compound, space group, system, theory, remark, result, experiment
PtPd3Ni2Si3, Amm2, -, PBEsol, -, unit-cell edge length a 3.521 Å; unit cell dimension b 10.57 Å; unit-cell edge length c 6.276 Å; theoretical density 10.18 g/cc; average distance from each atom to its closest neighbor 2.357 Å; separation of the closest pair of atoms 2.302 Å, -
PdAu, -, "(11-20)-oriented slab, t ≈ 8 Å, outermost Au atoms replaced with Ag", PBEsol, -, average distance from each atom to its closest neighbor 2.703 Å; nearest-neighbor distance between a substituted site and the rest of the film 2.733 Å, -
cobalt chloride, P-3m1, -, rev-vdW-DF2, -, net magnetic moment μ 1.0 μ_B/atom, -
YScPb, I4/mmm, "(100) surface, 4.5 Å film", PET-OMat-S (machine-learned potential), -, E_surf 1.0 J m⁻², -
Sb6Se2Te7, C2/m, "sheet, 1 layer", HSE06, -, calculated minimum direct energy gap 1.165 eV, -
Sn2PtS3Se3, Cm, "free-standing 2D crystal, 1L nanosheet", r2SCAN+rVV10, doubtful, ionization potential (IP) 5.9 eV, -
TiSnO4, Cmmm, -, PBEsol, -, V/N 11 Å³ per atom, -
Sr3Nb2TiO9, P-3m1, "neutral Nb vacancy (V_Nb), 30-site supercell", PBEsol, -, mean density of states in a window of roughly ±0.4 eV centred on E_F 0.201 states/eV per atom, -
bcc indium, -, "(001) slab, film thickness 11.2 Å", PBE, "doubtful: the k-mesh, or the interpolation on it, may be too coarse", mean density of states in a window of roughly ±0.2 eV centred on E_F 0.494 states/eV per atom, -
InGaSb2, P3m1, "(11-20) slab, film thickness 9.1 Å", PBEsol, -, calculated VBM–CBM gap 0.9 eV, "bulk Ga0.5In0.5Sb (alloy, F-43m): band gap 0.43 eV"
SnSi3, Pmn2_1, "(100) slab, 6.0 Å layer with hydrogen surface passivation", HSE06@PBE, -, electron affinity (EA) 3.1 eV, -
Sn2SSe3, P3m1, "Bi-for-Sn substitution (Bi_Sn) (next to 6 Se), doped with 12.5% bismuth", LDA, doubtful, total spin magnetic moment of the cell 0.000 μB; largest local spin magnetic moment μ_spin 0.000 μB, -
rutile TiO2, P42/mnm, "(100) surface, 6.9 Å film", rSCAN, -, ionization potential (IP) 8.3 eV, TiO2 (P42/mnm): ionisation energy 8.2 eV ((110) face)
rocksalt indium monotelluride, -, -, MACE-MPA-0 (machine-learned potential), -, polycrystalline longitudinal sound velocity 2.942 km s⁻¹; transverse wave speed c_T in a polycrystalline solid 1.524 km s⁻¹; Debye temperature (elastic) 161.3 K, "InTe (I4/mcm): Debye temperature 169 K (single crystal, calorimetric, T^3 term of the specific heat)"
CuBiOTe, P4/nmm, "Mn-for-Cu substitution (Mn_Cu), site fraction 1/8", PBEsol, -, mean density of states in a window of roughly ±0.4 eV centred on E_F 0.165 states/eV per atom; degree of spin polarisation around E_F -22.00 %; total spin magnetic moment of the cell 4.559 μB; largest local spin magnetic moment μ_spin 3.793 μB, -
In2Ga2SSe3, Cm, "sheet, 1 layer", PBE+D3, doubtful, ionization potential (IP) 6.2 eV, -